Formula	Symmetry	experimental value	Functional	Bulk modulus B_0 [GPa]
Mg4CdIn2Ga4O8(PO4)4	C2/m	-	r2SCAN+rVV10	135
trigonal Hf₉ZrInGa₃C₆Sb	P3m1, no. 156	-	PBEsol	145
monoclinic CaO₂	C2/c, no. 15	-	r2SCAN	99
tetragonal Zr₃Ir	P4/mmm, no. 123	-	r2SCAN	126
hexagonal RaGa₄O₇	P6₃/m, no. 176	-	r2SCAN	149
hcp Ru	P6₃/mmc, no. 194	bulk modulus 321 GPa	r2SCAN	340
orthorhombic TiCrIn₅	Cmmm, no. 65	-	r2SCAN	68
rhombohedral Li₈ThTe₆	R3̄, no. 148	-	r2SCAN+rVV10	30
tetragonal Ba₄Bi₂Se	I4̄2d, no. 122	-	r2SCAN	26
tetragonal Ni₈Pt₈B	I4/mmm, no. 139	-	r2SCAN	233
cubic Sb₄Si₃O₁₂	I4̄3d, no. 220	-	r2SCAN	37
monoclinic Y₂Th₄SnSe₁₂	C2/m, no. 12	-	r2SCAN	21
tetragonal CoCdGe	P4/nmm, no. 129	-	r2SCAN	102
tetragonal Co₉S₄	I4/m, no. 87	-	r2SCAN	70
monoclinic Fe₅As₂Te₂	C2/m, no. 12	-	r2SCAN	63
Ti2Si2SeS	P4mm	-	r2SCAN	108
Zn2CrO4	P4122	-	r2SCAN	185
monoclinic Zr₂Nb₂C₃	C2/m, no. 12	-	r2SCAN	206
HfGeO4	I41/a	bulk modulus 242 GPa (high-pressure angle-dispersive powder X-ray diffraction)	r2SCAN+rVV10	244
cubic Y₂CoRu	Fm3̄m, no. 225	-	r2SCAN	94
hexagonal Mo₅N₆	P6₃/mcm, no. 193	-	LDA	348
tetragonal TaCuGa₂	P4/mmm, no. 123	-	r2SCAN	160
trigonal Ac₄O₅Te	P3̄m1, no. 164	-	r2SCAN	94
BaFe3CuAs3	Pccm	-	r2SCAN	69